Calculated properties

titanium sulfide Ti₅S₈ (space group C2/m, no. 12), biaxial ε∥ = +1.2%, (001) plane | GGA-PBE | volume per atom: 18.6 Å³ per atom
cadmium mercury beryllium telluride CdHgBeTe₃ (space group P3m1, no. 156) | PBE+D3(BJ) | harmonic mean of the directional hole effective masses: 0.138 m_0
Ti2HgC2 (space group P4mm) | GGA-PBE | length of lattice vector a: 4.009 angstrom | lattice constant c: 5.352 angstrom | mass density: 6.184 g/cc | mean distance to the closest neighbouring atom: 2.108 angstrom | minimum first-shell coordination distance d_min of Hg: 2.229 angstrom | longest center-to-vertex distance in the Hg coordination polyhedron: 2.229 angstrom
α-B₆O, +1.6% strain along [11̄00], no Poisson relaxation | GGA-PBEsol (remark: without LO-TO splitting) | highest optical phonon frequency at Γ: 1132 cm⁻¹
barium zirconium titanium oxide Ba₃ZrTi₂O₉ (space group P4mm, no. 99), -1% [001] uniaxial strain | rigid-ion Morse (force field) (remark: doubtful) | strain-induced change in total energy: 0.950 meV/atom | axial stress under uniaxial loading (tensile positive): -2.266 GPa
K₂TeOF₄ (space group Cmcm, no. 63) | r²SCAN | volume per atom: 17.3 Å³ per atom [experiment: volume = 17.95 Å³/atom (diffraction)]
WTiRu2O8 (space group P2/m), +1.5% uniaxial strain along [001] | GGA-PBEsol | volume per atom: 10.6 Å³ per atom
B2 NiAl (space group Pm-3m), at 2 GPa | LDA | volume per atom: 11.1 Å³ per atom [experiment: NiAl (Pm-3m) at ambient pressure: volume = 11.96 Å³/atom (diffraction)]
ilmenite-type ZnSiO₃ (space group R3̄, no. 148), +1.5% [11̄00] uniaxial strain | MACE-MPA-0 (machine-learned potential) | strain-induced change in total energy: 1.675 meV/atom | axial stress under uniaxial loading (tensile positive): 3.761 GPa
antifluorite Rb2O (space group Fm-3m) | rev-vdW-DF2 | G_Hill: 9.72 GPa | VRH-averaged elastic modulus E: 25.94 GPa | stiffness matrix element C11: 61.95 GPa | stiffness matrix element C12: 8.13 GPa | stiffness matrix element C44: 4.11 GPa
Nb₂CO (space group R3̄m, no. 166), +2% strain along [11̄00], no Poisson relaxation | GGA-PBE | DOS near EF (about ±0.2 eV): 0.300 states/eV per atom | average Fermi velocity: 7.117 10⁵ m/s
příbramite (CuSbSe₂) (space group Pnma, no. 62), biaxial ε∥ = -1%, (010) plane | PET-OMAD-S (machine-learned potential) | volume per atom: 22.8 Å³ per atom
Ru-Cu-Al compound RuCuAl₂ (space group Cmmm, no. 65), biaxial ε∥ = -1.5%, (100) plane | PET-MAD-S 1.6 (machine-learned potential) | strain-induced change in total energy: 5.126 meV/atom | average in-plane normal stress (+ tensile, − compressive): -4.255 GPa
ordered MgSn₀.₅Si₀.₅O₃ (space group Cm, no. 8) | GGA-PBEsol | volume per atom: 11.6 Å³ per atom
NdS (space group Fm-3m), +1.2% uniaxial strain along [001] | SCAN | total magnetic moment per atom: 1.77 Bohr magnetons per atom
lithium zirconium molybdenum oxide Li₂ZrMoO₆ (space group R3, no. 146), shear strain of +1.5% between the [112̄0] and [0001] directions | GGA-PBE | harmonic mean of the directional hole effective masses: 2.179 m_0 | strain-induced change in total energy: 0.386 meV/atom | tangential stress: 0.750 GPa
VGe3 (space group Pm-3n), -1.5% uniaxial strain along [111] | GGA-PBE | DOS near EF (about ±0.2 eV): 0.544 states/eV per atom | maximum site-projected spin moment: 1.395 μB
TiSiO₄ (space group F4̄3m, no. 216) | SevenNet-l3i5 (machine-learned potential) | volume per atom: 21.0 Å³ per atom
CuAgIn5Sn (space group P4mm), at 1.5 GPa | LAK (remark: doubtful) | DOS near EF (about ±0.2 eV): 0.322 states/eV per atom
barium molybdenum sulfide BaMoS₃ (space group P6₃/mmc, no. 194), biaxial ε∥ = +0.8%, (112̄0) plane | GGA-PBEsol | volume per atom: 22.2 Å³ per atom
GaB₄P₅ (space group Cm, no. 8) | PET-OMAD-S (machine-learned potential) | wavenumber of the lowest-lying optical phonon at the Brillouin zone centre (negative if imaginary): 116.0 cm⁻¹
Th-Fe compound ThFe₂ (space group Fd3̄m, no. 227), at 9 gigapascals | LDA (VWN) | total magnetic moment per atom: 0.93 Bohr magnetons per atom
calcium silver cobalt arsenide CaAgCoAs₂ (space group I4̄m2, no. 119), biaxial ε∥ = -2.25%, (110) plane | GGA-PBEsol (remark: not the ground state) | volume per atom: 17.9 Å³ per atom
silver lead silicide AgPbSi (space group P6₃/mmc, no. 194) | GGA-PBEsol | volume per atom: 20.9 Å³ per atom
zinc-blende SiC, (111) in-plane biaxial strain of +2%, no out-of-plane cell relaxation | GGA-PBE | mean distance to the closest neighbouring atom: 1.904 angstrom | minimum first-shell coordination distance d_min of C: 1.904 angstrom | longest center-to-vertex distance in the C coordination polyhedron: 1.927 angstrom
GaAlPBi (space group Ima2, no. 46) | LDA (remark: doubtful: it includes the strain energy of another functional's geometry) | ΔHf: -0.08 eV per atom
Si5GeN8 (space group Cc), +2.25% shear strain between [001] and [010] | GGA-PBEsol | strain-induced change in total energy: 1.994 meV/atom | tangential stress: 2.597 GPa
ReMoO5 (space group Cc), +2% biaxial strain in the (100) plane | GGA-PBE | longest center-to-vertex distance in the Re coordination polyhedron: 2.089 angstrom | strain along the (100) plane normal: -1.290 %
AlGaCO (space group P3m1, no. 156) | RPBE | volume per atom: 12.7 Å³ per atom
InGaAl2Sb4 (space group Cm) | LDA | wavenumber of the lowest-lying optical phonon at the Brillouin zone centre (negative if imaginary): 39.11 cm⁻¹
SrGaAl2Si (space group P-3m1) | PET-MAD-S 1.6 (machine-learned potential) | stiffness matrix element C44: 17.86 GPa | polycrystalline Poisson's ratio ν (Hill average): 0.317 | polycrystalline P-wave velocity: 4.970 km s⁻¹ | polycrystalline shear wave velocity: 2.572 km s⁻¹ | Debye temperature from elastic constants: 300.3 K
GeF4 (space group I4/mmm) | PBE+D3(BJ) (remark: doubtful) | lattice constant c: 9.023 angstrom